Calculated properties

[r2SCAN meta-GGA] rhombohedral ordered Mg0.5Cd0.5Se0.5Te0.5 (No. 160): atomic volume = 31 Å^3/atom
[rVV10] monoclinic TiSnS3Se (No. 6), external pressure of 2 GPa: atomic volume = 22 Å^3/atom
[PET-OMat-S (machine-learned potential)] rhombohedral ordered Mg0.2Cd0.2Zn0.6S (No. 160): atomic volume = 22 Å^3/atom
[DFT (PBEsol)] Ga4AlN2As3 (R3m): atomic volume = 18 Å^3/atom
[bond-order (force field)] SC16 GaAs (No. 205): atomic volume = 21 Å^3/atom [expt.: GaAs (F-43m): volume 22.59 Å³/atom (diffraction)]
[r2SCAN meta-GGA] orthorhombic Na2PtSe2 (No. 36): atomic volume = 23 Å^3/atom
[DFT-LDA] tetragonal HfZr2Pd (No. 123): atomic volume = 19 Å^3/atom
[DFT (PBEsol)] Hg8Se5Te3 (P3m1): atomic volume = 31 Å^3/atom
[PET-MAD-S 1.6 (machine-learned potential)] tetragonal LiBaSF (No. 129): atomic volume = 20 Å^3/atom
[r2SCAN-L] trigonal InAl2N3 (No. 156), -1% [0001] uniaxial strain: atomic volume = 12 Å^3/atom
[r2SCAN meta-GGA] monoclinic ordered Hf0.5Zr0.5O2 (No. 12): atomic volume = 14 Å^3/atom
[HSE06 hybrid DFT] rhombohedral ordered Ga0.75Al0.25P0.25As0.75 (No. 160), external pressure of 4 GPa: atomic volume = 21 Å^3/atom